Calculated properties

* CaZn$_{2}$La intermetallic (space group Fm$\bar{3}$m): r2SCAN electron-phonon interaction constant lambda 0.543, electron mean free path at room temperature 4.589 nm
* scandium tin sulfide Sc$_{2}$SnS$_{4}$ (space group R$\bar{3}$m), in the Sc$_{2}$GeS$_{4}$ lattice: r2SCAN+D3(BJ) nearest-neighbor distance averaged over all atoms 2.468 Å, Sn-site bond length averaged over the 6 nearest neighbours 2.539 Å
* HgSnSe (space group Cmme), +2% biaxial strain in the (001) plane, other dimensions held: rVV10 (remark: doubtful) strain-induced change in total energy 6.570 meV/atom
* ruthenium hafnium silicide Ru$_{4}$HfSi$_{3}$ (space group Im$\bar{3}$m): PBEsol volume per atom 13.3 Å3/atom
* hafnium chloride HfCl$_{4}$ (space group I$\bar{4}$2m), in the TiCl$_{4}$ lattice: HSE06+D3 nearest-neighbor distance averaged over all atoms 2.291 Å, Hf-site bond length averaged over the 4 nearest neighbours 2.291 Å
* titanium molybdenum nitride Ti$_{3}$MoN$_{4}$ (space group P$\bar{6}$m2): LAK DOS near E$_{F}$ (about ±0.2 eV) 0.589 states/eV per atom
* calcium silver silicide CaAg$_{2}$Si$_{2}$ (space group I4/mmm): r2SCAN phonon-limited basal-plane resistivity at room temperature 10.74 μΩ-cm, phonon-limited resistivity along the c axis at room temperature 6.808 μΩ-cm, electron-phonon interaction constant lambda 0.248, electron mean free path at room temperature 17.14 nm
* delafossite InCuO$_{2}$ (space group R$\bar{3}$m): r2SCAN volume per atom 13.8 Å3/atom [experiment: volume 13.60 Å³/atom (diffraction)]